orthorhombic MgSc2V2Cd(100) surface (Cmmm), film thickness 7.6 Å by PET-OMat-S (machine-learned potential) => surface energy σ 1.1 J m-2
orthorhombic CoPtGeSi (Pmn21) by PBEsol => a-axis length 3.490 angstrom, lattice constant b 5.321 angstrom, cell parameter along the c axis 5.981 angstrom, ρ_calc 10.61 g/cm^3, average nearest-neighbor distance ⟨dNN⟩ 2.349 angstrom, shortest interatomic distance 2.328 angstrom
rhombohedral MgHgS2 (R3m), neutral vacancy on the S sublattice (V_S) (next to 3 Hg and 1 Mg), 28-atom supercell, elemental reference states by PBE => ΔEf 1.5 eV
In4SbAs3 (P-43m) by PBE => enthalpy of mixing ΔH_mix from the F-43m end members InSb and InAs 16.85 meV per atom
monoclinic GeSiO4(001) surface (P21/c), film thickness 9.4 Å by PBEsol => surface energy σ 1.8 J m-2
L12 PdCu3 (Pm-3m) by PBE => volume 13 Å³ per atom [expt.: volume = 12.56 Å³/atom (diffraction)]
trigonal Al6As5P (P31m) by r2SCAN+D3(BJ)-ATM => heat of formation -0.6 eV/atom
IrCo2Ni, (100) film, ~10 Å thick ({100} of the parent tetragonal lattice), outermost Co replaced by Pt by r2SCAN (remark: doubtful) => work function 4.9 eV
rhombohedral KYF4 (R-3m) by HSE06@PBE => calculated energy band gap 9.4 eV
rhombohedral ZnAl (R-3m), neutral Al antisite on the Zn site (Al_Zn), 50-atom supercell, Zn-rich conditions by optB86b-vdW (remark: doubtful: it includes the strain energy of another functional's geometry) => ΔEf 0.0 eV
δ′-Ti2N(100) surface, film thickness 10.3 Å by r2SCAN => work function 3.3 eV
tetragonal Ge (I41/amd), neutral lattice vacancy (V_Ge), referenced to the elemental phases, 32 atoms per supercell, biaxial ε∥ = +0.5% in (001) by MACE-MPA-0 (machine-learned potential) => ΔEf 1.8 eV [expt.: Ge (Fd-3m): vacancy formation energy = 2 eV (from quenched-in acceptor attributed to vacancy, quenching)]
triclinic SiGe3N4O2 (P1), neutral Si antisite on the Ge site (Si_Ge) (site 1 of 3), 30-atom host supercell by HSE06@PBE => calculated widest DOS gap near the Fermi level EF 4.700 eV, calculated energy gap between occupied and unoccupied states 4.700 eV
monoclinic Al3PAs2 (Cm), neutral vacancy on the Al sublattice (V_Al) (site 4 of 6), 36-atom host supercell by PBE+D3 (remark: doubtful: the moment doesn't fit the electron count, so bands are partly filled on this k-mesh) => total spin moment per cell 0.775 Bohr magnetons, maximum local spin moment 0.140 Bohr magnetons
rhombohedral YLuScAlO6 (R3) by PBEsol => average ε∞ 4.343, zero-frequency electronic refractive index (directional average) 2.084, birefringence (ne − no) -0.078
monoclinic Ge5Si11 (Pm), substitutional Sb impurity at the Ge site (Sb_Ge) (site 3 of 5), site fraction 1/10 by SevenNet-l3i5 (machine-learned potential) => ΔE_sub 0.8 eV
NaMoO2 (R-3m), (11-20) surface, 8.5 Å film by PBE => density of states N(E) averaged over approximately EF ± 0.2 eV 0.354 states/eV per atom
B1 NbC(001) surface, film thickness 4.4 Å by PBE => work function 3.4 eV [expt.: NbC (Fm-3m): work function = 4.02 eV (298 K)]
rhombohedral GeSb2S2Te2 (R3m), sheet, 1 layer thick by HSE03 => calculated Eg (direct) 1.259 eV
hexagonal ZrMoN2 (P-6m2) by PET-OMAD-S (machine-learned potential) => C44 158.1 GPa, Poisson's ratio from the Hill-averaged bulk and shear moduli 0.241, isotropic aggregate VP 7.915 km s⁻¹, transverse acoustic velocity vT in polycrystalline form 4.622 km s⁻¹, elastic Debye temperature θD 689.8 K
monoclinic Ni2Al5(100) surface (C2/m), film thickness 8.9 Å by r2SCAN (remark: doubtful: it includes the strain energy of another functional's geometry) => surface energy σ 1.2 J m-2
cubic BaPtP (P213), neutral Pt antisite on the P site (Pt_P), 24-atom host supercell by PBE => average nearest-neighbor outward relaxation at the defect site 0.318 angstrom, displacement d_max of the most displaced host atom 0.320 angstrom
cubic Li3TlTe3 (Pm-3m) by r2SCAN => volume 31 Å³ per atom
trigonal MnZnSe2 (P-3m1) by LDA (remark: doubtful: it includes the strain energy of another functional's geometry) => heat of formation -0.3 eV/atom